Mg₄OF₆ [#186] by DD-r2SCANH => calculated band gap 9.6 eV
SmOCl [P4/nmm] by HSE06 (remark: 4f levels left out) => calculated band gap 6.2 eV; vs expt.: optical gap 4.74 eV (tetragonal layered, DyOCl-type, powder, diffuse reflectance spectroscopy)
AuCsO₂ [#63] by an optimally tuned hybrid with spin-orbit coupling => calculated band gap 4.2 eV
BiPd₂Np₃As₂ [#166] by PBE => calculated band gap 0.0 eV
Li₇ONS [#107] by HSE06 => calculated band gap 3.2 eV
TlRbCl₂ [#51] by HSEsol => calculated band gap 3.4 eV
AlBa₃Se₄F [#140] by PBE => calculated band gap 2.7 eV
LiClO₄·3H₂O [#186] by DD-r2SCANH => calculated band gap 10.8 eV
KLaTe4 [P4/nbm] by HSE06 => calculated band gap 1.0 eV
BeLi₂P₄O₁₂ [#20] by HSE06 => calculated band gap 7.3 eV
CoAsTe [#198] by HSE06 => calculated band gap 1.0 eV
defect chalcopyrite cadmium thioaluminate [#82] by HSE06 => calculated band gap 3.9 eV; vs expt.: band gap 3.94 eV (single crystal, 85 K, transmittance and reflectance)
LuTlTeSe [#11] by HSE06 => calculated band gap 1.7 eV
PdCs₂Br₂Cl₃ [#71] by HSEsol => calculated band gap 0.7 eV
PaScF₈ [#221] by r2SCAN+rVV10 => calculated band gap 4.1 eV
Bi₂Ge₂PoTe₄ [#160] by HSE06 => calculated band gap 0.6 eV